Computed values

[optB88-vdW] Ga₃AlS₂Te₄ (space group #1) (remark: doubtful: it includes the strain energy of another functional's geometry): ΔE_f = -0.52 eV atom⁻¹
[PET-MAD-S 1.6 (machine-learned potential)] MgCu₂GeTe₄ (space group #82): ΔE_f = -0.34 eV atom⁻¹
[PET-OMat-S (machine-learned potential)] Si₃GeO₈ (space group #148): average κ_L at 300 K = 11.42 W/(m·K), κ_ph(300 K) perpendicular to the c axis = 9.953 W/(m·K), lattice thermal conductivity κ_L along c at 300 K = 14.36 W/(m·K), average lattice thermal conductivity of the isotopically pure crystal at 300 K = 11.67 W/(m·K)
[HSE06] Tl₂K₂Rb₃CsTe₄ (space group #6): volume = 48.0 Å^3/atom
[LDA] Ti4PdInC2 (space group P-6m2), on the lattice of Ti4CuInC2: mean density of states in a window of roughly ±0.2 eV centred on E_F = 0.687 states/eV per atom
[PET-OMat-S (machine-learned potential)] GaB3As3Sb (space group Cm) (remark: without LO-TO splitting): highest-frequency Γ mode without LO–TO splitting = 610 1/cm
[LDA] Ag₂TeO₄ (space group #70): computed E_gap = 0.00 eV
[rev-vdW-DF2] Al₄NP₃ (space group #160): computed E_gap = 0.46 eV
[PBEsol] C16 NiZr₂ (space group #140), +2.25% uniaxial strain along [110], other dimensions held: computed E_gap = 0.00 eV; vs measured: unstrained NiZr2 (I4/mcm): band gap 0 eV (a metal, no gap)
[PBEsol] Al₂Cu₂NiRhTa₂ (space group #115): mean density of states in a window of roughly ±0.2 eV centred on E_F = 0.346 states/eV per atom, Hill shear modulus = 51.73 GPa, Young's modulus E in the Hill approximation = 142.9 GPa, elastic stiffness coefficient c11 = 301.1 GPa, elastic stiffness coefficient c12 = 109.5 GPa, elastic stiffness coefficient c13 = 187.7 GPa
[GFN1-xTB (tight binding)] Sn3SiGe4 (space group Pmm2), at 6 GPa: minimum optical phonon frequency ω_min at the Γ point (imaginary modes negative) = -48.09 1/cm
[r²SCAN] CsRbMg2Sb2 (space group P4mm): volume = 35.6 Å^3/atom
[PBEsol] MoTiSiGe3 (space group C2), -2.25% biaxial strain in the (010) plane: computed E_gap = 0.00 eV
[HSE06] L12 InPt₃ (space group #221), +1.5% uniaxial strain along [111]: mean density of states in a window of roughly ±0.2 eV centred on E_F = 0.592 states/eV per atom, ⟨v_F⟩ = 4.954 10⁵ m/s, strain energy per atom = 2.304 meV/atom, applied uniaxial stress (σ > 0 for tension) = 3.284 GPa
[rSCAN] AuTa (space group #59): mean density of states in a window of roughly ±0.2 eV centred on E_F = 0.460 states/eV per atom, ⟨v_F⟩ = 4.457 10⁵ m/s
[r2SCAN0] BaBO3 (space group P1): computed smallest valence-to-conduction band gap at the same k-point = 6.905 eV